## CuGaSSe (P-3m1)
PBE+D3(BJ) results
volume: 20.5 Å³/atom

## TiCrN2 (P-6m2), at 4 GPa
PET-OMat-S (machine-learned potential) results
volume: 8.8 Å³/atom

## As1 Ga4 P1 Sb2 (P1), P1-type order, 54% pairs of dissimilar atoms
DFT-LDA results
volume: 24.1 Å³/atom

## Co1 Cu1 (P3m1)
DFT (PBEsol) results
volume: 10.9 Å³/atom

## MnSnO3 (R3c), -1.5% biaxial strain in the (0001) plane
rigid-ion Morse (force field) results
volume: 11.6 Å³/atom
expt.: unstrained MnSnO3 (R-3): volume 12.02 Å³/atom (diffraction)

## Ga1 Se1 Te1 Tl1 (P-6m2)
DFT-LDA results
volume: 29.3 Å³/atom

## Ga4TeSeS2 (P3m1), +0.8% biaxial strain in the (0001) plane
PBE+D3(BJ) results
volume: 24.6 Å³/atom

## In3P2As (Cm), Cm order with 50% unlike pairs
PET-OMAD-S (machine-learned potential) results
volume: 26.3 Å³/atom

## Ir1 Ru1 (P4/mmm)
DFT (PBE) results
volume: 14.1 Å³/atom

## Mg1 Mn5 S3 Se3 (P3m1), (10-10) in-plane biaxial strain of -3%
DFT (PBE) results
volume: 23.7 Å³/atom

## Ba1 O6 Sr1 Ti1 Zr1 (F-43m)
DFT (PBE) results
volume: 13.7 Å³/atom

## Mg2 Pt1 (P6222), (10-10) in-plane biaxial strain of +1%
PET-OMat-S (machine-learned potential) results
volume: 19.4 Å³/atom

## pyrite-type RuSe2
DFT-LDA results
volume: 16.9 Å³/atom
expt.: volume 17.41 Å³/atom (diffraction)

## Co1 Ge1 Ni3 Si3 (Pm), (010) in-plane biaxial strain of +3%
MACE-MPA-0 (machine-learned potential) results
volume: 12.5 Å³/atom

## Al3 Rh1 (Pm-3m), -1% [111] uniaxial strain
rev-vdW-DF2 results
volume: 14.5 Å³/atom

## Cs4MnAs2Cl12 (R-3m)
SevenNet-0 (machine-learned potential) results
volume: 31.7 Å³/atom

## AuBiPI (R3m)
PET-OMat-S (machine-learned potential) results
remark: doubtful: it relaxed to a cell whose proportions differ from the given one's by over 8%
volume: 31.7 Å³/atom

## Ge5 Sn1 (I-4m2)
DFT (r2SCAN) results
volume: 24.8 Å³/atom

## YScSi2O7 (C2/c), C2 order with 33% unlike pairs
DFT (PBE) results
volume: 12.6 Å³/atom

## TiNbAlC (P-3m1), -1.2% uniaxial strain along [1-100]
DFT-LDA results
volume: 13.6 Å³/atom

## antifluorite Mg2Si
DFT (PBEsol) results
volume: 21.1 Å³/atom
expt.: volume 21.34 Å³/atom (diffraction)

## Mg2 O6 Si1 Ti1 (R3)
SevenNet-0 (machine-learned potential) results
volume: 9.8 Å³/atom

## La1 S1 Sb1 Zn1 (P4/nmm), (100) in-plane biaxial strain of -4.5%
DFT (r2SCAN) results
volume: 24.8 Å³/atom

## Ge1 In1 Ni2 (Fm-3m)
DFT (r2SCAN) results
volume: 13.9 Å³/atom